Computed values

Al2SrO4 in P6_122; DFT-HSE06; calculated band gap 5.67 eV [measured: Al2SrO4 (P21): optical gap 6.5 eV (onset of fundamental absorption in VUV spectra)]
ZnAuMn4N2 in Amm2; DFT-r2SCAN; states at Fermi level with spin-orbit coupling 0.24 per eV per atom
RbGeTe3 in P-1; r2SCAN+rVV10; electrons per atom (filled shells, Rb 4p) 6.0; band centre from the valence band top (filled shells, Rb 4p) -11.15 eV; electrons per atom (filled shells, Ge 4s) 1.4; band centre from the valence band top (filled shells, Ge 4s) -9.08 eV; electrons per atom (filled shells, Ge 4p) 2.5; electrons per atom (filled shells, Te 5s) 1.8
ULa6S12 in R-3; r2SCAN+rVV10; field gradient Vzz (La) -10.8 ×10²¹ V/m²; field gradient's asymmetry (La) 0.31; quadrupole coupling size (La) 53.9 MHz; highest NQR line (La) 11.4 MHz; field gradient Vzz (U) 19.7 ×10²¹ V/m²; field gradient's asymmetry (U) 0.00